DFT results

According to DFT-r2SCAN, Co₂Pt₃Si₁₀ [I4/mmm, tetragonal] (-1.2% biaxial strain in the (001) plane) has a strain normal to the (001) plane of 1.550 %.

At the MACE-MPA-0 (machine-learned potential) level, La₂YAl₃O₉ [P4/mmm, tetragonal] shows a volume of 11 Å³/atom.

According to PBE0, magnesium orthostannate [P3̄m1, trigonal] has a calculated band gap of 4.4 eV.

According to DFT-PBEsol, normal spinel manganese gallate has a lattice constant a of 8.434 Å, a density of 5.721 g/cm³, a mean distance to the nearest neighbour of 2.007 Å, a shortest distance from Mn to its first shell of neighbours of 2.015 Å and a longest distance from Mn to its first shell of neighbours of 2.015 Å. Experimentally, MnGa2O4 (Fd-3m) has a = 8.435 Å (spinel, partly inverse, Mn0.80Ga0.20 on tetrahedral sites).

At the PET-OMAD-S (machine-learned potential) level, Ti₃WSi₈ [Amm2, orthorhombic] shows a lowest optical phonon at the zone centre (negative if imaginary) of 117.1 cm⁻¹.

At the AM05 level, TiNbCu4Al2 [P4/mmm] shows a volume of 13 Å³/atom.

According to HSE06@PBE, WSSe [P3̄m1, trigonal] (+1% uniaxial strain along [11-20]) has a calculated band gap of 1.2 eV. In the lab, WSSe (P3m1) shows an optical gap of 1.84 eV (film, 1 layer, photoluminescence band centre).

At the DFT-PBE level, MnPtAgSn [F4̄3m, cubic] shows a density of states within about 0.2 eV of the Fermi level of 0.360 states/eV per atom, a mean Fermi velocity of 6.513 10⁵ m/s, a spin polarisation near the Fermi level of -6.33 % and a largest spin moment on one atom of 4.180 μB.